{"formula": "Co8MoNb2Ta", "sg": "P3m1", "xc": "SevenNet-0 (machine-learned potential)", "remark": "without LO-TO splitting", "ω_max(Γ) [cm⁻¹]": 315}
{"formula": "GaAl2ScO6", "sg": "R3", "xc": "PBEsol", "remark": "without LO-TO splitting", "ω_max(Γ) [cm⁻¹]": 685}
{"formula": "KNaTa2S6", "sg": "P4/mmm", "xc": "RPBE", "remark": "without LO-TO splitting", "ω_max(Γ) [cm⁻¹]": 412}
{"formula": "WMoO6", "sg": "Cmmm", "xc": "PET-OMAD-S (machine-learned potential)", "remark": "without LO-TO splitting", "ω_max(Γ) [cm⁻¹]": 985}
{"formula": "Nb2Ti2HfN5", "sg": "R3m", "xc": "MACE-MPA-0 (machine-learned potential)", "remark": "without LO-TO splitting", "ω_max(Γ) [cm⁻¹]": 544}
{"formula": "ordered AlAs0.75Sb0.25", "sg": "R3m", "case": "biaxially strained by -1% in the (0001) plane", "xc": "PET-OMAD-S (machine-learned potential)", "remark": "without LO-TO splitting", "ω_max(Γ) [cm⁻¹]": 366}
{"formula": "vanadium nitride", "sg": "P63mc", "xc": "PBEsol", "remark": "without LO-TO splitting", "ω_max(Γ) [cm⁻¹]": 663}
{"formula": "TiZrSr2O6", "sg": "I4/m", "xc": "PBEsol", "remark": "without LO-TO splitting", "ω_max(Γ) [cm⁻¹]": 807}
{"formula": "Ti2CaBaO6", "sg": "P4mm", "xc": "rigid-ion Morse (force field)", "remark": "doubtful: it relaxed to a cell whose proportions differ from the given one's by over 8%; without LO-TO splitting", "ω_max(Γ) [cm⁻¹]": 765}
{"formula": "Al2InScN4", "sg": "I-4", "xc": "PET-OMAD-S (machine-learned potential)", "remark": "without LO-TO splitting", "ω_max(Γ) [cm⁻¹]": 666}
{"formula": "ordered HgSe0.5Te0.5", "sg": "P-4m2", "case": "+1.8% shear deformation between [110] and [001]", "xc": "Stillinger-Weber (force field)", "remark": "without LO-TO splitting", "ω_max(Γ) [cm⁻¹]": 205}
{"formula": "Ga2PAs", "sg": "P-4m2", "xc": "r²SCAN", "remark": "without LO-TO splitting", "ω_max(Γ) [cm⁻¹]": 366}
{"formula": "Zn4Hg2Se3Te3", "sg": "P3m1", "xc": "PBEsol", "remark": "without LO-TO splitting", "ω_max(Γ) [cm⁻¹]": 227}
{"formula": "ordered Mg0.5Zn0.5O", "sg": "Cmmm", "xc": "rigid-ion Morse (force field)", "remark": "without LO-TO splitting", "ω_max(Γ) [cm⁻¹]": 702}
{"formula": "SnGe3", "sg": "P63mc", "case": "+0.5% biaxial strain in the (0001) plane", "xc": "r²SCAN", "remark": "without LO-TO splitting", "ω_max(Γ) [cm⁻¹]": 261}
{"formula": "NiCrF4", "sg": "Cmmm", "xc": "PET-OMat-S (machine-learned potential)", "remark": "not the ground state; without LO-TO splitting", "ω_max(Γ) [cm⁻¹]": 512}
{"formula": "ZrHfSr2O6", "sg": "Fm-3m", "xc": "PBE", "remark": "without LO-TO splitting", "ω_max(Γ) [cm⁻¹]": 828}
{"formula": "PbRuSr2O6", "sg": "P4/mmm", "xc": "MACE-MPA-0 (machine-learned potential)", "remark": "without LO-TO splitting", "ω_max(Γ) [cm⁻¹]": 725}
{"formula": "ScYBN3", "sg": "Imm2", "xc": "PET-OMat-S (machine-learned potential)", "remark": "without LO-TO splitting", "ω_max(Γ) [cm⁻¹]": 676}
{"formula": "TiTaS4", "sg": "P-3m1", "xc": "rev-vdW-DF2", "remark": "without LO-TO splitting", "ω_max(Γ) [cm⁻¹]": 393}
{"formula": "NiFeSi4", "sg": "P4/mmm", "xc": "PBEsol", "remark": "without LO-TO splitting", "ω_max(Γ) [cm⁻¹]": 402}
{"formula": "cobalt aluminide", "sg": "P-6m2", "xc": "PET-OMat-S (machine-learned potential)", "remark": "without LO-TO splitting", "ω_max(Γ) [cm⁻¹]": 384}
{"formula": "AlCuPt2", "sg": "P4/mmm", "case": "uniaxial strain ε = +2.4% along [001]", "xc": "MACE-MPA-0 (machine-learned potential)", "remark": "without LO-TO splitting", "ω_max(Γ) [cm⁻¹]": 237}
{"formula": "CsCl-type ScMg", "case": "uniaxial strain ε = +2% along [110]", "xc": "PBEsol", "remark": "without LO-TO splitting", "ω_max(Γ) [cm⁻¹]": 268}
{"formula": "GaInY2O6", "sg": "P-3m1", "xc": "PBEsol", "remark": "without LO-TO splitting", "ω_max(Γ) [cm⁻¹]": 646}
{"formula": "AuSbS2", "sg": "R-3m", "xc": "PET-OMAD-S (machine-learned potential)", "remark": "without LO-TO splitting", "ω_max(Γ) [cm⁻¹]": 254}
{"formula": "TiSe", "sg": "P63/mmc", "case": "-2.4% biaxial strain in the (0001) plane", "xc": "SevenNet-l3i5 (machine-learned potential)", "remark": "without LO-TO splitting", "ω_max(Γ) [cm⁻¹]": 222}
{"formula": "cadmium telluride", "xc": "PBE", "remark": "without LO-TO splitting", "ω_max(Γ) [cm⁻¹]": 131, "experimental value": "highest zone-centre phonon = 141 cm⁻¹ (Raman scattering)"}
{"formula": "Mo2WNbSi8", "sg": "I-4m2", "xc": "PET-OMAD-S (machine-learned potential)", "remark": "without LO-TO splitting", "ω_max(Γ) [cm⁻¹]": 406}
{"formula": "boron nitride", "case": "freestanding sheet, isotropic in-plane strain of +2.25%", "xc": "Tersoff (force field)", "remark": "without LO-TO splitting", "ω_max(Γ) [cm⁻¹]": 1529}
{"formula": "wurtzite indium phosphide", "xc": "PBE+D3(BJ)", "remark": "without LO-TO splitting", "ω_max(Γ) [cm⁻¹]": 328, "experimental value": "InP (zinc blende (B3), F-43m): highest zone-centre phonon = 306.9 cm⁻¹ (confocal micro-Raman)"}
{"formula": "magnesium metasilicate", "sg": "C2/m", "case": "biaxially strained by +3% in the (100) plane", "xc": "MACE-MPA-0 (machine-learned potential)", "remark": "without LO-TO splitting", "ω_max(Γ) [cm⁻¹]": 968, "experimental value": "unstrained MgSiO3 (R-3): highest zone-centre phonon = 802 cm⁻¹ (powder, 293 K, Raman spectroscopy)"}